Computed values

BSc₁₆Zr₄₈ (space group No. 139), no spin by DFT-r2SCAN => volume 23.2 Å³/atom
Cd3Zn12VSe16 (space group R3m) by DFT-r2SCAN => volume 24.0 Å³/atom
Cu2MgSnSe4 (space group I-42m) by DFT-r2SCAN => volume 24.0 Å³/atom
CaP₂Zn₂ (space group No. 164) by r2SCAN+rVV10 => volume 18.8 Å³/atom; vs experiment: volume = 19.31 Å³/atom (diffraction)
TiVO4 (space group C2221) by DFT-HSE06 => volume 11.1 Å³/atom
GdMnAl4 (space group Pmma) by DFT-r2SCAN => volume 17.8 Å³/atom
NbRu (space group P4/mmm) by DFT-r2SCAN => volume 15.8 Å³/atom; vs experiment: volume = 15.88 Å³/atom (diffraction)
CrGeO₆Sb (space group No. 113) by DFT-HSE06 => volume 10.3 Å³/atom
Ca₃Cu₂P₄Sn₂ (space group No. 164) by r2SCAN+rVV10 => volume 21.5 Å³/atom
GeNi (space group No. 129) by DFT-PBEsol => volume 12.8 Å³/atom; vs experiment: GeNi (Pnma): volume = 13.40 Å³/atom (diffraction)
YBiSe3 (space group R3m) by HSE06+D3 => volume 26.9 Å³/atom
CrCuO₆Te (space group No. 7) by r2SCAN+U => volume 10.4 Å³/atom
PdGeS (space group Pca21) by DFT-r2SCAN => volume 17.3 Å³/atom
Fe₂Ge₇Lu₃ (space group No. 65) by DFT-r2SCAN => volume 17.8 Å³/atom
NbSe₄Tl₃ (space group No. 217) by DFT-r2SCAN => volume 31.5 Å³/atom
OsPt3Si4 (space group Pm) by DFT-r2SCAN => volume 14.8 Å³/atom